crystal, space group, case, observed, functional, result
Cs2Pt, P63/mmc, -, -, PBE, crystal density 6.33 g cm⁻³; cohesive energy 2.31 eV atom⁻¹
tetragonal HfCo₂Si₂, I4/mmm, "(001)-oriented surface, non-spin-polarized", -, r2SCAN, E_surf 2.18 J/m²
cubic Ta₂ReRu, Fm-3m, -, -, PBE, crystal density 16.64 g cm⁻³; energy relative to the most stable decomposition products -4 meV per atom; cohesive energy 8.08 eV atom⁻¹; total DOS at the Fermi energy 0.67 per eV per atom
tetragonal Mn₁₅Ga₃Sb₂, I4/mmm, -, -, PBE, net magnetization 0.32 μ_B/atom
Hf2W2C3N, P63/mmc, -, -, PBE, incompressibility 308 GPa
chalcopyrite CdSnP₂, -, -, -, r2SCAN, V/N 25.5 Å³ per atom
cubic Tl₃NbSe₄, I-43m, -, -, PBE, crystal density 6.52 g cm⁻³; energy relative to the most stable decomposition products -51 meV per atom; cohesive energy 3.54 eV atom⁻¹
hexagonal RbKO, P-62m, -, -, r2SCAN, V/N 21.2 Å³ per atom
YBC3, Pmc21, -, -, PBE, net magnetization 0.00 μ_B/atom
monoclinic MnO₂, C2/m, -, "MnO2 (β, P42/mnm): formation enthalpy = -520 kJ/mol (298.15 K)", r2SCAN+U, heat of formation -1.80 eV atom⁻¹
cubic LiMnNiSi, F-43m, -, -, PBE, net magnetization 1.00 μ_B/atom
LaNi9Si4, I4/mcm, -, "band gap = 0 eV (a metal, no gap)", PBEsol, theoretical electronic band gap 0.00 eV